[PBE+D3(BJ)] NbSSe (space group #186), isolated sheet, 2-layer slab: energy of cleavage = 0.57 J/m2
[DFT-LDA] fcc rhodium metal(111) slab, 10.9 Å thick film: E_vac − E_F = 5.56 eV; vs measured: work function = 5.46 eV (single crystal, (111) face, recommended value from a review of measurements)
[LDA (VWN)] MoIr3 (space group Pm-3m), (111) surface, 8.9 Å film: DOS near E_F (about ±0.2 eV) = 0.714 states/eV per atom
[DFT (PBE)] InAlO3 (space group #74): one-third of the trace of the high-frequency dielectric tensor = 4.458
[rigid-ion Morse (force field)] ordered Sn0.5Ge0.5O2(001) slab (space group #88), 8.0 Å thick film: γ_surf = 0.99 J/m2
[optB88-vdW] TiSi2-type titanium digermanide(001) slab, 8.7 Å thick film: E_vac − E_F = 4.11 eV
[WC] fcc nickel(001) slab, 15.8 Å thick film: net magnetization = 0.66 μB/atom
[DFT-LDA] H2NiO2 (space group P-3m1), sheet, 2 layers: net magnetization = 0.40 μB/atom
[r2SCAN meta-GGA] Rh2Al9, (001) surface slab, with a thickness of about 9 Å: DOS near E_F (about ±0.2 eV) = 0.366 states/eV per atom
[DFT (PBE)] TlGaSeTe(100) slab (space group #127), 12.7 Å thick film: E_vac − E_CBM = 4.78 eV
[HSE06@PBE] CaGaGeH (space group P3m1), (11-20) surface, 4.2 Å film: E_vac − E_CBM = 3.18 eV
[DFT (PBEsol)] delafossite YCuO2 (space group #166), Pb substituting for Cu, substituted fraction x = 1/7: total spin magnetic moment of the cell = 1 μ_B, largest local magnetic moment (spin contribution) = 0.061 μ_B
[DFT (PBE)] Zr3CN (space group #161), neutral vacant C site, 30-atom cell, chemical potentials of the pure elements (remark: doubtful: it includes the strain energy of another functional's geometry): formation energy E_f = 1.69 eV
[DFT (PBEsol)] In3Ga3As4Sb2 (space group #156), Te substituting for Sb (next to 4 Ga), substituted fraction x = 1/6: cell length a = 4.282 Å, c = 20.94 Å, average distance from the impurity site to the 4 nearest atoms = 2.739 Å, change in average atomic volume = 0.850 %
[PET-OMat-S (machine-learned potential)] ordered Hf0.5Zr0.5O2(010) slab (space group #7), 5.0 Å thick film: γ_surf = 1.46 J/m2
[DFT (PBEsol)] Li2AgSn2, (001) surface slab, roughly 10 angstroms thick, using the ordered phase's crystallographic axes, outermost lithium atoms replaced by cadmium: E_vac − E_F = 4.38 eV
[DFT-LDA] wurtzite boron nitride: theoretical energy gap = 4.92 eV; vs measured: BN (hexagonal, P63/mmc): band gap = 6.4 eV (approximate)
[HSE06@PBE] SiHfO4(100) slab (space group #125), 5.0 Å thick film: E_vac − E_CBM = 2.41 eV
[PET-OMAD-S (machine-learned potential)] ordered Cd0.8Zn0.2S0.6Se0.4(100) slab (space group #44), 8.2 Å thick film: γ_surf = 0.36 J/m2
[DFT-LDA] TiPBr (space group P3m1), sheet, 3 layers: theoretical minimum direct band gap = 0.410 eV
[DFT (PBEsol)] B1 titanium monocarbide, N substituting for C, substituted fraction x = 1/16: DOS near E_F (about ±0.4 eV) = 0.169 states/eV per atom
[DFT (PBEsol)] BeTiB (space group P-6m2), (11-20) surface, 9.8 Å film: E_vac − E_F = 4.34 eV
[DFT (PBE)] Si5C3 (space group #215): average volume per atom = 12.7 Å³/atom
[PET-MAD-S 1.6 (machine-learned potential)] rhodium dioxide (RhO2) (space group #136), Sb substituting for Rh, substituted fraction x = 1/8: ΔE_sub = -1.98 eV